Computed values

| formula | symmetry | system | theory | result | measured |
|---|---|---|---|---|---|
| cobalt nitride Co8N | Fm-3m, cubic | - | r2SCAN+DMFT at 600 K with a fixed double counting, paramagnetic, with an assumed rate for phonons | ρ_DMFT(600 K) 48 μΩ·cm | - |
| Mg(SH)I | P63mc | - | an optimally tuned hybrid with spin-orbit coupling | calculated bandgap energy 5.3 eV | - |
| palladium germanide Pd25Ge9 | P-3, trigonal | - | r2SCAN+rVV10 | photon-energy span of the hyperbolic band 0.00 eV; CIE 1976 a,b chroma 5; CIE 1976 lightness (L*) 81; a* 0.00; CIE b* 5; smallest eigenvalue of the plasma frequency tensor 2.61 eV | - |
| Ga2SiTe | I-42d, tetragonal | - | Boltzmann equation in r2SCAN+rVV10 | fractional contribution of intermode tunnelling to κph at T = 300 K from the phonon Boltzmann equation in r2SCAN 0.82 %; ratio of maximum to minimum directional lattice thermal conductivity at 300 K from the Boltzmann transport equation with the r2SCAN functional 1.15; r2SCAN BTE phonon thermal conductivity κph in the direction of poorest heat conduction at 300 K 11.11 W/(m K); average relative linewidth ⟨Γ/ω⟩ at 300 K from the r2SCAN phonon Boltzmann equation 0.59 %; κl,avg (300 K, phonon BTE, r2SCAN) 12.22 W/(m K); average lattice thermal conductivity at 300 K for a grain size of 20 nm (r2SCAN+rVV10) 2.678 W/(m K) | - |
| barium lanthanum manganese sulfide BaLa2MnS5 | I4/mcm, tetragonal | - | r2SCAN meta-GGA | maximum magnetic moment on an individual atom 4.00 μB; net magnetization 0.00 T; energy change from FM to the most stable non-FM ordering -25 meV per magnetic atom | ordered moment 4.21 μB (for Mn, 7 K, powder neutron diffraction) |
| CsBrF4 | Immm | - | HSE06+D3 | formation energy per atom -1.7 eV per atom | - |
| calcium iron arsenide | I4/mmm, tetragonal | - | r2SCAN meta-GGA | crystal density 5.39 g/cm^3; energy relative to competing phases 7 meV atom⁻¹; cohesive energy of the solid 4.01 eV per atom; DOS at the Fermi level 0.11 per eV per atom | - |
| Sc3Cu4Si4 | Immm | - | DFT (PBEsol) | volume 15 Å3/atom | - |
| Ge3WO6 | C2/c | - | a photodiode's simulation (drift-diffusion, with HSE06's gap and AMSET on r2SCAN's bands) | bandwidth-efficiency product (BEP) 0.00 GHz | - |
| lutetium uranium oxide Lu2UO6 | Immm, orthorhombic | - | HSE06 hybrid DFT | calculated minimum direct band gap 2.92 eV | - |
| intermetallic Li3ZnAl2 | I41/amd, tetragonal | (103) slab | r2SCAN meta-GGA | E_surf 0.9 J/m² | - |
| defect chalcopyrite zinc indium telluride | - | - | a photodiode's simulation (drift-diffusion, with HSE06's gap and AMSET on r2SCAN's bands) | photodiode f_3dB 10.98 GHz; bandwidth-efficiency product (BEP) 10.97 GHz; photodiode saturation current density 1054.5 A/cm²; photodiode quantum efficiency (QE) at 670 nm 100 % | - |
| Sc2Ba3O5Cl2 | I4/mmm, tetragonal | - | HSE06+D3 | magnetization M 0.0 μB/atom | - |
| Ti3GeN2 | P63/mmc | (10-10) surface | r2SCAN meta-GGA | E_surf 1.6 J/m² | - |
| BaCu3O4 | Pm-3n | - | r2SCAN+U | crystal density 6.45 g/cm^3; energy relative to competing phases 261 meV atom⁻¹ | - |
| sodium manganese antimonide NaMnSb | P4/nmm, tetragonal | - | r2SCAN meta-GGA | volume 25 Å3/atom | - |